[PBE] TmMn4Al8 (I4/mmm): formation energy = -0.35 eV per atom
[LDA] YAl2BN4 (P3m1) (remark: doubtful: it includes the strain energy of another functional's geometry): formation energy = -1.23 eV per atom
[LDA] WMo2SnTe8, isolated sheet, uniaxially strained in-plane by +2.25%, normal to a shortest lattice vector: computed band gap = 0.00 eV
[PBEsol] Ti2ZrCN2 (I4/mmm), -3% (110) biaxial strain: computed band gap = 0.00 eV
[GW (G0W0@LDA)] Li2SnN2 (P-3m1) (remark: doubtful: the step to a band edge, which was taken from another method's bands, may not hold here): computed band gap = 3.16 eV
[PBEsol] CoAgNi (P3m1), ε = -2.25% along [0001], all other strain components zero (remark: doubtful): mean distance to the nearest neighbour = 2.451 Å, shortest distance from Ag to its first shell of neighbours = 2.625 Å, longest distance from Ag to its first shell of neighbours = 2.690 Å
[PBE] Fe3Ni3Se4 (Cm): computed band gap = 0.00 eV
[SCAN] tungsten ditelluride (WTe2), isolated sheet, biaxial in-plane strain ε = +3%: ionization energy = 4.95 eV
[PBEsol] InAlPSb (P3m1): lattice constant a = 4.248 Å, lattice constant c = 6.967 Å, density = 4.492 g/cm³, mean distance to the nearest neighbour = 2.492 Å, shortest distance from Sb to its first shell of neighbours = 2.634 Å, longest distance from Sb to its first shell of neighbours = 2.814 Å
[TPSS] lanthanum yttrium oxide (LaYO3) (P3m1), +1.2% (0001) biaxial strain: electron effective mass = 1.00 electron masses
[r2SCAN+D3(BJ)] CuInPCl (P2/m), at 3 GPa: volume = 18.7 Å³ per atom
[r2SCAN+rVV10] Al3SbAs2 (I-4m2): elastic Debye temperature = 358.9 K
[HSE03] CsZnF3 (Pm-3m): computed smallest direct gap = 6.397 eV
[PBE] La3ReO8 (Cmcm): volume = 14.3 Å³ per atom; vs experimental value: La3ReO8 (P21/m): volume = 13.90 Å³/atom (diffraction)
[GW (G0W0@PBE)] In4GaYN6 (Cm): computed smallest direct gap = 1.098 eV
[PBEsol] HfZrN2 (P4/mmm): density of states within about 0.2 eV of the Fermi level = 0.318 states/eV per atom, mean Fermi velocity = 9.868 10⁵ m/s
[MACE-MPA-0 (machine-learned potential)] GeSi5C5Sn (P3m1): bulk modulus = 143 GPa
[PBE+U] MnZrO3 (R3c): volume = 12.5 Å³ per atom
[GFN1-xTB (tight binding)] In7P5As2 (Imm2), Imm2 configuration, 29% heteroatomic pairs: lowest optical phonon at the zone centre (negative if imaginary) = 21.26 cm⁻¹
[PBEsol] 4H-Ge (P63/mmc), started as P63/mmc: bulk modulus = 65 GPa; vs experimental value: Ge (diamond cubic, Fd-3m): bulk modulus = 77 GPa
[PBE+D3(BJ)] Ga8Se7S (P3m1): hole mass (harmonic mean over directions) = 0.227 m_e
[r2SCAN] wurtzite gallium nitride: volume = 11.4 Å³ per atom; vs experimental value: volume = 11.52 Å³/atom (diffraction)
[WC] CoPtPd2Si4 (Pm): density of states within about 0.2 eV of the Fermi level = 0.266 states/eV per atom
[PBE] Sn2CSi (R3m), -1% (0001) biaxial strain: lattice constant a = 3.882 Å, lattice constant c = 19.79 Å, density = 5.353 g/cm³, mean distance to the nearest neighbour = 2.164 Å, shortest distance from Si to its first shell of neighbours = 1.896 Å, longest distance from Si to its first shell of neighbours = 1.896 Å
[r2SCAN+D3(BJ)] NbReS2Se2 (P-6m2), uniaxial strain ∥ [1-100]: -1%: mean transverse strain = 0.369 %
[PBE+D3] CsPbCl3 (Pnma): volume = 35.2 Å³ per atom; vs experimental value: CsPbCl3 (Pm-3m): volume = 35.22 Å³/atom (diffraction)
[PET-OMat-S+D3(BJ) (machine-learned potential)] LiICl2 (R-3m), at 4.5 GPa: volume = 24.2 Å³ per atom
[PBE] cubic strontium titanate (Pm-3m), uniaxial strain ∥ [111]: -1.5%: hole mass (harmonic mean over directions) = 1.186 m_e, energy relative to the unstrained cell = 2.485 meV/atom, uniaxial stress, positive in tension = -4.163 GPa
[r2SCAN] TiTaC2 (P4/mmm): bulk modulus = 306 GPa
[PBE] Au7Cu3 (C2) (remark: doubtful: the k-mesh, or the interpolation on it, may be too coarse): density of states within about 0.2 eV of the Fermi level = 0.318 states/eV per atom
[PBE] ZrTiN2 (R-3m), uniaxial strain ∥ [11-20]: -2.4%: volume = 10.8 Å³ per atom
[r2SCAN] WRu (P4/mmm) (remark: without LO-TO splitting): highest zone-center phonon = 210 cm⁻¹